Computed values

Calculations on SrRuO3 (space group I4/mcm) (-1.6% biaxial strain in the (100) plane) with DFT-PBE yield a density of states N(E) averaged over approximately E_F ± 0.2 eV of 0.480 states/eV per atom, a spin polarization around the Fermi energy of -27.65 %, a largest atomic spin magnetic moment of 0.944 Bohr magnetons, a strain energy of 5.935 meV atom⁻¹ and an average in-plane stress (tensile positive) of -4.723 GPa. Measurements on unstrained SrRuO3 (Pnma) find an ordered moment of 1.4 μB (for Ru, neutron powder diffraction).
Calculations on ZrVP (space group Pnma) with DFT-r2SCAN yield an a-axis lattice constant of 6.608 angstrom, a lattice parameter b of 3.516 angstrom, a lattice constant c of 7.896 angstrom, a D_calc of 6.269 g/cm3, an average distance from each atom to its closest neighbor of 2.518 angstrom and a d_min(V–first shell) of 2.442 angstrom. Experimentally, ZrVP (Pnma) has a = 6.602, b = 3.538, c = 7.908 Å (diffraction, on the paper's own axes).
Calculations on TlGeI3 (space group R3m) ([0001] axis strained uniaxially by -0.8%) with GW (G₀W₀@PBE) yield a calculated VBM–CBM gap of 1.4 eV.
With PBE+rVV10L, we obtain for a 2D sheet of TiTe2 an ionization energy of 5.3 eV.